DFT results

compound	symmetry	lab value	method	result
SrBiO2I	Cmcm	volume = 22.80 Å³/atom (diffraction)	hybrid DFT (HSE06)	volume 23.3 Å³/atom
La2ZnSnO6	R-3	-	DFT (r2SCAN)	density 7.10 g/cc; signed distance to the hull of all other phases (positive above) 38 meV atom⁻¹; cohesive energy per atom 5.72 eV per atom